First-principles data

compound  space group  case  observed  theory  remark  result
Ag2PbGeTe4  Ama2  -2.4% biaxial strain in the (001) plane  -  HSE06@PBE  -  theoretical smallest direct gap 0.944 eV
monoclinic Ti3NbO8  P2/m  -  -  PBEsol  -  energy relative to the C2/m phase -0.84 meV atom⁻¹
trigonal PtSnVSe6  P3m1  +1% [11-20] uniaxial strain  -  rev-vdW-DF2  -  total magnetic moment per atom 0.14 μB per atom
Sn2GeSi7  Imm2  +4.5% shear strain between [001] and [100]  -  r²SCAN  -  mean nearest-neighbour distance 2.411 Å; shortest Si nearest-neighbour distance 2.364 Å; maximum distance from Si to its first-shell neighbors 2.580 Å
monoclinic In3Ag2  C2/m  external pressure of 0.5 GPa  -  PBEsol  -  mass per unit volume 8.886 g/cm3; ΔV/V_0 -0.797 %
tetragonal NbTaCN  P4/mmm  -  -  PBEsol  -  lowest Γ-point phonon frequency excluding acoustic modes (imaginary reported as negative) 125.6 cm⁻¹
tetragonal PdCoRuSi6  I4mm  biaxially strained by +1.2% in the (110) plane  -  PBE  -  volume 14.8 Å^3/atom
CaIrO3-type MgNaF3  -  Cmc2₁ starting structure  MgNaF3 (Pnma): volume 11.18 Å³/atom (293 K, diffraction)  PBEsol+D3  -  volume 11.0 Å^3/atom
KO4Cl  I41/a  -  -  PW91  doubtful  hole eff. mass (directional harmonic avg.) 4.164 m_0
rhombohedral CoMo  R-3m  -  -  PBE  not the ground state  density of states within about 0.2 eV of the Fermi energy 1.242 states/eV per atom; avg. Fermi velocity v_F 4.144 10⁵ m/s; spin polarization near E_F -8.29 %; maximum local spin moment 0.641 Bohr magnetons; energy relative to the P4/mmm phase 135.0 meV atom⁻¹
trigonal SnMoSi  P3212  -3% (0001) biaxial strain, out-of-plane dimension fixed  -  PBEsol  -  theoretical smallest direct gap 0.486 eV
monoclinic ScInN2  Cm  -  -  PBEsol  -  mass per unit volume 5.292 g/cm3; mean nearest-neighbour distance 2.105 Å; a-axis lattice constant 12.46 Å; unit-cell edge length b 3.538 Å; c-axis lattice parameter 8.221 Å; interaxial angle β in the conventional cell 102.8 °
monoclinic Ge2SeTe  Cm  applied [100]–[010] shear of +3.6%  -  HSE06@PBE  doubtful: a label or description may not fit the structure that was computed  theoretical smallest direct gap 0.927 eV
BiAgCl4  -  2D form, +1% uniaxial strain along the shortest lattice vector  -  PBEsol  -  E_vac − E_CBM 4.65 eV
trigonal LiYOS  P3m1  -  -  PBE  -  bulk modulus 82 GPa
rhombohedral GaInO3  R-3  external pressure of 4 GPa  -  PBEsol  -  CBM effective mass 0.19 m_0